Simulation summary

compound & symmetry & case & expt. & functional & shear modulus [GPa] & Young's modulus [GPa] \\
\hline
AlIn$_{2}$NaF$_{6}$ & #225 & - & - & r2SCAN & 12 & 32 \\
strontium hexafluorosilicate & #166 & - & - & r²SCAN+rVV10 & 37 & 95 \\
Cs2SrV4O12 & P4/mmm & - & - & r²SCAN+rVV10 & 27 & 70 \\
AlTi$_{2}$B$_{6}$ & #191 & - & - & PBE & 211 & 486 \\
P$_{8}$Cl & #12 & - & - & r²SCAN+rVV10 & 19 & 47 \\
VMgB$_{4}$ & #47 & without spin polarization & - & r2SCAN & 218 & 491 \\
L12 Pt$_{3}$Sc & #221 & - & - & PBE & 91.3 & 238 \\
NbPS & #71 & - & - & PBE & 75.8 & 192 \\
chromium disilicide & #66 & without spin polarization & CrSi2 (P6222): shear modulus 153.3 GPa (single crystal), Young's modulus 347 GPa & r2SCAN & 183 & 428 \\
spinel CdLu$_{2}$Se$_{4}$ & - & - & - & r²SCAN+rVV10 & 20 & 55 \\
SrSnF6 & R-3 & - & - & r2SCAN & 7 & 12 \\
PaNi$_{3}$S$_{4}$ & #223 & - & - & r2SCAN & 58 & 152 \\
TaLi$_{4}$NaO$_{5}$ & #12 & - & - & r2SCAN & 69 & 168 \\
lithium manganese(III) oxide & #59 & - & - & r2SCAN & 75 & 186 \\
ZrSb & P63/mmc & - & - & r2SCAN & 44 & 114 \\
KVMoO6 & P1 & - & - & r²SCAN+rVV10 & 18 & 45 \\